First-principles data

formula  space group  system  lab value  functional  formation energy per atom [eV per atom]
AuWSe₃  P1̄, no. 2  -  -  r2SCAN+rVV10  -0.36
LaAuS  Cmce, no. 64  -  -  r2SCAN+rVV10  -1.71
Co3C2  P-3m1  -  -  r2SCAN  0.04
TaNiSn  F4̄3m, no. 216  -  -  r2SCAN  -0.09
Cu₉Ge  R3̄, no. 148  -  -  r2SCAN  0.01
Cr₃MnB₈  R3̄m, no. 166  -  -  r2SCAN  -0.31
MnCoGe₂  Pmn2₁, no. 31  -  -  r2SCAN  -0.12
Nb₂Se₅  C2/m, no. 12  -  -  r2SCAN+rVV10  -0.88
Hf3VRu8Ge4  Pm-3m  -  -  PBEsol  -0.57
Cu₂Ni₂O₅  C2/m, no. 12  -  -  r2SCAN+U  -0.88
GaHfF7  P21  -  -  r2SCAN+rVV10  -3.58
SrTeF₆  I4̄, no. 82  -  -  r2SCAN  -2.96
Sb2Te2S  R-3m  -  -  rev-vdW-DF2  -0.19
PtSiSb₂  Pbcn, no. 60  -  -  r2SCAN+rVV10  -0.35
titanite-type CaSi₂O₅  C2/c, no. 15  -  CaSi2O5 (P-1): formation enthalpy = -2483 kJ/mol (by high-temperature oxide melt calorimetry)  r2SCAN  -3.12
KSnSb  P6₃mc, no. 186  -  -  r2SCAN  -0.44
TiWO₅  P1̄, no. 2  treated as non-magnetic  -  r2SCAN+rVV10  -2.76
Rb₂NiSe₃  C2/m, no. 12  -  -  r2SCAN  -0.85
K₄LiSn₂N₃  P4₁2₁2, no. 92  -  -  r2SCAN  -0.26
Ga₂MoSe₆  P1, no. 1  -  -  r2SCAN+rVV10  -0.59
NdRh₂Ge₂  I4/mmm, no. 139  -  -  r2SCAN  -0.96
LaCoHf₂N₄  P3̄m1, no. 164  -  -  r2SCAN  -1.34
CuTaO₃  R3̄c, no. 167  -  -  r2SCAN+rVV10  -2.28
Mn₂VF₆  P4₂/mnm, no. 136  -  -  r2SCAN+U  -2.97
Ba₃Mn₂As₂Te₂  I4/mmm, no. 139  -  -  r2SCAN+rVV10  -1.43
CrMo₅Te₈  P1, no. 1  -  -  r2SCAN+rVV10  -0.26
ScInSe₃  F222, no. 22  -  -  r2SCAN+rVV10  -1.29
BaCuO₂  C2, no. 5  -  -  r2SCAN+U+rVV10  -1.64
ScTi3Co3Pd9  P-3m1  -  -  r2SCAN  -0.55
WNi₃Cu₂  Cm, no. 8  -  -  r2SCAN  -0.03
CsSi  P-43n  -  -  r2SCAN  -0.17
NaHgAs  Fddd, no. 70  -  -  r2SCAN+rVV10  -0.32